First-principles data

With hybrid DFT (HSE06), we obtain for GdYIr3Ga (R3m) (at 8 GPa) a theoretical bandgap of 0.00 eV.
With HSE03, we obtain for Al3As2Sb (Cmc21) (on the lattice of Ga3As2Sb) a theoretical bandgap of 1.72 eV.
With BEEF-vdW, we obtain for RhIr7 (Fm-3m) a theoretical bandgap of 0.00 eV.
With hybrid DFT (HSE06), we obtain for Cd3 Pb1 Se2 Te2 (Cm) (at the lattice parameters of PbGe3Se2Te2) a theoretical bandgap of 0.00 eV.
With evGW@r2SCAN, we obtain for I6 K1 La1 Tl2 (R3) a theoretical bandgap of 5.62 eV.
With HSE12, we obtain for B1 N1 (P-6m2) (pressure: 3 GPa) a theoretical bandgap of 6.03 eV. Measurements on B1 N1 (P-6m2) at ambient pressure find an optical gap of 6.04 eV (deep-UV cryogenic micro-photoluminescence of the exciton).
With TPSSh, we obtain for MgAg2TiSe4 (I-4) a theoretical bandgap of 1.77 eV.
With WC, we obtain for Au2 Cd1 Ce1 (Fm-3m) a theoretical bandgap of 0.00 eV.
Calculations on Ca2 Pd1 Zn2 (C2/m) with HISS yield a theoretical bandgap of 0.00 eV.
With PBE0, we obtain for BaCaZnSb2 (Cmc21) a theoretical bandgap of 1.16 eV.
With rVV10, we obtain for ordered Sn0.75Ge0.25S0.5Se1.5 (P3m1) (biaxially strained by -1.6% in the (0001) plane) a theoretical bandgap of 0.00 eV.
Calculations on Hf1 Mn1 Pd2 (I4/mmm) with LDA (VWN) yield a theoretical bandgap of 0.00 eV.
Calculations on Al1 Ca1 Mg1 Zn1 (F-43m) (pressure: 4.5 GPa) with WC yield a theoretical bandgap of 0.00 eV.
With DFT (LDA), we obtain for CdHg3ZnS5 (R3m) (at 1 GPa) a theoretical bandgap of 0.00 eV.
With hybrid DFT (HSE06), we obtain for MoGe (Cmcm) a theoretical bandgap of 0.00 eV.
Calculations on Ca1 Cu2 S4 Si1 (I-42m) (uniaxial strain ε = -0.8% along [100]) with GW (G0W0@r2SCAN) yield a theoretical bandgap of 2.71 eV.
Calculations on Al8 Si1 (I4/mmm) with hybrid DFT (HSE06) yield a theoretical bandgap of 0.00 eV.
Calculations on Ta5 Zr1 (P2/m) with HSE12+SOC yield a theoretical bandgap of 0.00 eV.
Calculations on Hf2 N1 Sc1 (P6_3/mmc) with hybrid DFT (HSE06) yield a theoretical bandgap of 0.00 eV.
Calculations on BeTe (F-43m) with r2SCAN+D3(BJ) yield a theoretical bandgap of 2.33 eV. In the lab, BeTe (F-43m) shows a band gap of 2.8 eV (indirect).
With HLE17, we obtain for Ba3V2O8 (R-3m) (+1.5% uniaxial strain along [1-100], other dimensions held) a theoretical bandgap of 3.75 eV. In the lab, unstrained Ba3V2O8 (R-3m) shows a band gap of 3.57 eV (powder, UV-vis diffuse reflectance).
Calculations on C6 Si5 W1 (C222) with hybrid DFT (HSE06) yield a theoretical bandgap of 0.00 eV.
Calculations on BaMnSO (P21/m) with N12-SX yield a theoretical bandgap of 2.75 eV.
Calculations on Ge1 P2 Pb1 (I-42d) (at the lattice parameters of CdGeP2) with rev-vdW-DF2 yield a theoretical bandgap of 0.00 eV.
With HSE06+D3(BJ), we obtain for F6 Hg1 Tl1 (P-1) a theoretical bandgap of 0.00 eV.
Calculations on Sc4InAlN6 (Amm2) with DSH yield a theoretical bandgap of 1.94 eV.
With DFT-PBEsol, we obtain for Bi3 Br2 Ca6 I1 (C2/m) a theoretical bandgap of 0.68 eV.
Calculations on Cd2 Mg1 Se1 Te2 (C2) with rev-vdW-DF2 yield a theoretical bandgap of 0.40 eV.
Calculations on Al1 Ga4 In2 P7 (Imm2) with hybrid DFT (HSE06) yield a theoretical bandgap of 2.09 eV.
With MS-PBEl, we obtain for Ac1 Na2 S4 Y1 (P2/m) (pressure: 6 GPa) a theoretical bandgap of 2.62 eV.
With hybrid DFT (HSE06), we obtain for Be3 Se1 Te3 Zn1 (Pm) (biaxially strained by +2% in the (100) plane) a theoretical bandgap of 2.31 eV.
Calculations on C1 Ca2 Cu1 Ir1 (P4/mmm) with vdW-DF-cx yield a theoretical bandgap of 0.00 eV.